Calculated properties

With LDA, we obtain for the (100) surface plane of NiMgP (space group No. 129) (5.6 Å thick) a near-Fermi-level density of states (DOS, window half-width ≈ 0.2 eV) of 0.631 states/eV per atom.

Calculations on Zr4C3O (space group No. 65) with PBEsol yield a volume of 12.5 Å^3/atom.

With r²SCAN+SOC, we obtain for a neutral Nb vacancy (next to 4 Mn and 10 Nb) in Nb5Mn (space group P4/mmm) (24-atom cell) a near-Fermi-level density of states (DOS, window half-width ≈ 0.4 eV) of 1.060 states/eV per atom.

Calculations on ZrCrCN (space group No. 160) with r²SCAN-L (remark: not the ground state) yield a near-Fermi-level density of states (DOS, window half-width ≈ 0.4 eV) of 0.349 states/eV per atom, a spin polarisation near the Fermi level of 59.33 % and a maximum atom-resolved spin moment of 2.601 Bohr magnetons.

With PBEsol, we obtain for CrYLaN4 (space group No. 11) a frequency of the lowest Γ-point optical mode (negative values denote imaginary frequencies) of -66.52 cm⁻¹.

Calculations on the (100) surface of Ti2RuCoSi2 (space group Pmn21) (7.6 Å film) with r2SCAN yield a near-Fermi-level density of states (DOS, window half-width ≈ 0.2 eV) of 0.759 states/eV per atom.

Calculations on the (100) surface plane of CdMg2Se2Te (space group No. 36) (13.0 Å thick) with HSE06 yield an avg. NN distance rNN of 2.583 Å, a slab thickness between the outermost nuclei of 11.39 Å and a minimum interatomic distance of 2.482 Å.

With HSE06, we obtain for Zn5HgS6 (space group No. 156) a computed largest eigenvalue gap in the neighborhood of the Fermi level of 2.079 eV and a computed HOMO-LUMO energy gap ΔEHL of 2.079 eV.

With WC, we obtain for Hg substituting for Al (site 2 of 3) in GaAlP2 (space group C2) (1 in 9) (remark: doubtful: it includes the strain energy of another functional's geometry) a substitutional energy of 2.27 eV.

Calculations on the (010) surface of In2Ga2P3As (space group Cm) (4.0 Å film) with PET-OMat-S (machine-learned potential) yield a surface formation energy of 0.43 J m⁻².

Calculations on a neutral Au vacancy defect (Vac_Au) (4-fold site) in Sn4Au3Ba2Ge (space group No. 115) (calculated in a cell of 30 atoms) with r2SCAN yield a near-Fermi-level density of states (DOS, window half-width ≈ 0.4 eV) of 0.394 states/eV per atom.

With r2SCAN, we obtain for a neutral Al vacancy in Ta3AlB8 (space group P6/mmm) (48-atom cell) a near-Fermi-level density of states (DOS, window half-width ≈ 0.4 eV) of 0.221 states/eV per atom.

With r2SCAN, we obtain for the (100) surface of V4FeGe3 (space group I4/mcm) (9.4 Å film) (remark: doubtful) a magnetization M of 0.54 Bohr magnetons per atom.

With HSE12s, we obtain for the (001) surface of Hf2RuAu6 (space group C2/m) (12.4 Å film) a near-Fermi-level density of states (DOS, window half-width ≈ 0.2 eV) of 0.271 states/eV per atom.

With rVV10, we obtain for BiPd5Se2 (space group No. 139) an elastic stiffness constant C33 of 50.41 GPa, an elastic stiffness constant C44 of 19.17 GPa and a Poisson's ratio (Voigt–Reuss–Hill average) of 0.356.

Calculations on a neutral Si-on-Ir antisite defect (Si_Ir) in IrThSi3 (space group No. 107) (calculated in a cell of 25 atoms) with r2SCAN yield a near-Fermi-level density of states (DOS, window half-width ≈ 0.4 eV) of 0.408 states/eV per atom.

Calculations on V substituting for Ta in L12 TaRh3 (space group Pm-3m) (1 in 8) with optB88-vdW (remark: doubtful: it includes the strain energy of another functional's geometry) yield a substitutional energy of 1.02 eV.

With PET-OMat-S (machine-learned potential), we obtain for Sc on the La site (Sc_La) in LaSb5O12 (space group No. 166) (on 1 of 4 sublattice sites) a substitutional energy of 2.48 eV.

Experimentally, YbF3 (Pnma) has a volume of 11.68 Å³/atom (diffraction). Calculations on YbF3 (space group Pnma) with r2SCAN yield a volume of 11.7 Å^3/atom.

With r²SCAN+D3(BJ), we obtain for the (11-20) surface of InTeS2 (space group R-3m) (13.2 Å film) a surface formation energy of 0.51 J m⁻².

With GAM, we obtain for ordered In0.6Ga0.4As0.3P0.3Sb0.4 (space group No. 21) an alloy formation enthalpy from the I-4m2 parent compounds In3Ga2As3Sb2 and In3Ga2P3Sb2 of 0.486 meV/atom.

Calculations on a 2D sheet of PtSnHfSe6 (space group No. 146) (3 layers thick) with HISS yield a computed Eg (direct) of 2.140 eV.

With vdW-DF3-opt1, we obtain for the (110) surface plane of Cd2OS (space group No. 122) (3.9 Å thick) (remark: doubtful: it includes the strain energy of another functional's geometry) a surface formation energy of 0.53 J m⁻².

With PBEsol, we obtain for the neutral Y self-interstitial (Y_i) in ordered YZn2Ga0.5Al1.5 (space group No. 115) (relative to the pure elements, supercell of 30 atoms) a formation energy of 3.59 eV.

Calculations on Sb substituting for Ni in Ni2Mn3O8 (space group C2/m) (1 in 8) with PBEsol (remark: doubtful: the moment doesn't fit the electron count, so bands are partly filled on this k-mesh) yield a net spin magnetisation per cell of 21.53 Bohr magnetons and a maximum atom-resolved spin moment of 2.397 Bohr magnetons.

With r2SCAN, we obtain for the (010) surface plane of AlCs6Sb3 (space group No. 11) (12.9 Å thick) an electron affinity (EA) of 1.58 eV.

Calculations on a neutral S vacancy defect (Vac_S) (site 1 of 2) in Zr3S4Se2 (space group No. 164) (calculated in a cell of 36 atoms) with DD-r²SCANH (remark: doubtful: the moment doesn't fit the electron count, so bands are partly filled on this k-mesh) yield a computed largest eigenvalue gap in the neighborhood of the Fermi level of 0.312 eV, a computed HOMO-LUMO energy gap ΔEHL of 0.000 eV, a net spin magnetisation per cell of 1.488 Bohr magnetons and a maximum atom-resolved spin moment of 0.187 Bohr magnetons.

With HSE06, we obtain for a neutral Si-on-Ge antisite (site 2 of 2) in Si4CGe3 (space group Pmm2) (32-atom cell) a computed HOMO-LUMO energy gap ΔEHL of 0.000 eV.

With r²SCAN+rVV10, we obtain for SrCaMgP2 (space group Cmc21) (remark: doubtful: it includes the strain energy of another functional's geometry) a formation enthalpy of -1.26 eV per atom.

Calculations on ordered K0.5Rb0.5AgO2 (space group No. 38) with SCAN yield a formation enthalpy of -0.85 eV per atom.

Calculations on the (110) surface plane of CdBa2 (space group No. 139) (17.8 Å thick) with HISS yield a near-Fermi-level density of states (DOS, window half-width ≈ 0.2 eV) of 0.917 states/eV per atom.

Calculations on Sc4AuGa3 (space group P4/mmm) with TASK yield a near-Fermi-level density of states (DOS, window half-width ≈ 0.4 eV) of 0.492 states/eV per atom.